DFT results

We ran MACE-MPA-0 (machine-learned potential) on tetragonal Nb5Si3 [I4/mcm] and found that its volume is 16.1 Å³/atom. Experimentally, it has a volume of 15.91 Å³/atom (diffraction).